First-principles data

PET-OMAD-S (machine-learned potential) gives LiCu2Si (Fm-3m) a volume of 11.5 Å³/atom. When LiCu2Si (Fm-3m) is measured, the volume is 12.04 Å³/atom (diffraction).
BEEF-vdW predicts that MoIrGe (Imma) has a volume of 15.2 Å³/atom.
PET-OMat-S (machine-learned potential) predicts that CuGeP2 (I-42d) (+2% biaxial strain in the (001) plane) has a volume of 19.3 Å³/atom.
GGA-PBEsol predicts that L10 AuPd (P4/mmm) has a volume of 15.8 Å³/atom.
vdW-DF3-opt2 gives Ti4NiCu (P4/mmm) a volume of 14.7 Å³/atom.
Stillinger-Weber (force field) gives Hg3Zn3Se3STe2 (Cm) a volume of 26.7 Å³/atom.
GGA-PBEsol gives ordered PtCd0.5Zn0.5 (P4/mmm) a volume of 15.3 Å³/atom. When PtCd0.5Zn0.5 (P4/mmm) is measured, the volume is 15.22 Å³/atom (diffraction).
GGA-PBEsol predicts that RbO2F2 (C2/m) has a volume of 20.4 Å³/atom.